Task: estimate the PET-OMat-S (machine-learned potential) result for Nb (Fm-3m) (remark: doubtful: the cell is unstable against strain in DFT).
Answer: C11 3.51 GPa, C12 225.3 GPa and C44 -42.38 GPa

Task: estimate the GGA-PBE result for orthorhombic MnSeO4 (Cmcm, No. 63) (ISPIN = 1).
Answer: energy relative to the FM-initialized state 56.33 meV per Mn atom

In experiments on ZnS (zinc blende, F-43m), the band gap is 3.7 eV.
Task: estimate the PBE+D3(BJ) result for 18R-ZnS.
Answer: calculated E_g 2.0 eV

Task: estimate the GGA-PBE result for rhombohedral Mn2FeTe3 (R32, No. 155) (biaxially strained by -1.5% in the (0001) plane).
Answer: average DOS within approximately ±0.4 eV of the Fermi level 1.012 states/eV per atom, spin polarisation near the Fermi level -38.82 %, largest on-site spin moment 3.609 μB, strain energy per atom 2.343 meV per atom and average of the two in-plane principal stresses (tension taken as positive) -1.204 GPa

Task: estimate the SevenNet-l3i5 (machine-learned potential) result for hexagonal ordered Hf0.5Zr0.5 (P-6m2, No. 187).
Answer: cell volume per atom 23 A^3/atom

Q: What does PBE+D3(BJ) give for orthorhombic Nb2MoReS8 (Pmm2, No. 25)?
A: The calculated E_g is 0.0 eV.

Q: What does GGA-PBEsol give for orthorhombic ordered Ga0.75Al0.25As (Amm2, No. 38) (applied [100]–[010] shear of +6.75%)?
A: The lowest Γ-point phonon frequency excluding acoustic modes (imaginary reported as negative) is 54.97 cm⁻¹.

Q: What does GGA-PBEsol give for orthorhombic Ni2AuAg (Pmm2, No. 25) (ε_[100] = -1%, uniaxial)?
A: The longest Ag–X distance (X = first-shell neighbor) is 2.724 angstrom and the avg. transverse strain ε_T is 0.346 %.

Q: What does PET-MAD-S 1.6 (machine-learned potential) give for tetragonal ordered Zr0.5Hf0.5O2 (I-4m2, No. 119) (biaxially strained by +1.5% in the (001) plane)?
A: The strain energy per atom is 5.334 meV per atom and the average of the two in-plane principal stresses (tension taken as positive) is 4.019 GPa.

Task: estimate the GGA-PBE result for TaW2Mo (P2/m) (remark: without LO-TO splitting).
Answer: highest optical phonon frequency at Γ 235 cm⁻¹

Q: What does PET-OMat-S (machine-learned potential) give for monoclinic ZrTi3Si3Ge (Pm, No. 6) (remark: without LO-TO splitting)?
A: The highest optical phonon frequency at Γ is 422 cm⁻¹.

Q: What does GGA-PBE give for trigonal GaInAsSb (P3m1, No. 156)?
A: The C44 is 21.14 GPa, the ν (Hill average) is 0.263, the H_V (empirical estimate) is 3.940 GPa, the aggregate compressional wave velocity V_P is 3.910 km/s, the transverse acoustic velocity v_T in polycrystalline form is 2.218 km/s and the elastic Debye temperature θ_D is 236.7 K.

Task: estimate the GGA-PBEsol result for CsTlTiF6 (P3m1) (-2% uniaxial strain along [11-20]).
Answer: strain energy per atom 0.709 meV per atom and uniaxial stress σ (positive in tension) -0.535 GPa

In the lab, ZrN (Fm-3m) shows a formation enthalpy of -87 kcal/mol, or -1.89 eV/atom (298 K).
Task: estimate the GGA-PBEsol result for ZrN (P63/mmc) (started as P-3m1).
Answer: formation energy per atom -1.9 eV/atom

Task: estimate the SCC-DFTB (tight binding) result for Si (Pm-3m) (started as R-3m).
Answer: average DOS within approximately ±0.4 eV of the Fermi level 0.488 states/eV per atom

Q: What does optB88-vdW give for monoclinic ordered Ta0.2Nb0.8N (C2/m, No. 12)?
A: The cell volume per atom is 11 A^3/atom.

Task: estimate the GGA-PBE result for a sheet of BiSbTe3.
Answer: conduction band minimum below the vacuum level 4.4 eV

Task: estimate the GLLB-SC result for trigonal In3Al2BN6 (P31m, No. 157) (uniaxial [0001] strain of +1%, laterally clamped).
Answer: calculated E_g 1.6 eV

Task: estimate the GGA-PBEsol result for rhombohedral ordered Sn0.3Si0.7 (R3m, No. 160).
Answer: cell volume per atom 24 A^3/atom

Experimentally, unstrained HfO2 (P21/c) has a volume of 11.53 Å³/atom (diffraction).
Q: What does PET-OMat-S (machine-learned potential) give for HfO2 (P42/nmc) (-1.5% biaxial strain in the (110) plane)?
A: The cell volume per atom is 11 A^3/atom.

Task: estimate the GGA-PBEsol result for GaAlO3 (Cm) (+2% biaxial strain in the (100) plane).
Answer: average electron effective mass 0.31 m0

When SiS2 (I-42d) is measured, the volume is 21.34 Å³/atom (diffraction).
Task: estimate the PBE+D3(BJ) result for tetragonal SiS2 (I-42d).
Answer: cell volume per atom 21 A^3/atom

Task: estimate the DFT-LDA result for Li2TaNbO6 (P4/mmm).
Answer: lowest Γ-point phonon frequency excluding acoustic modes (imaginary reported as negative) -241.1 cm⁻¹

Q: What does r²SCAN give for monoclinic SnWO5 (Pm, No. 6) (biaxially strained by -1.6% in the (001) plane)?
A: The strain energy per atom is 6.085 meV per atom and the average of the two in-plane principal stresses (tension taken as positive) is -4.681 GPa.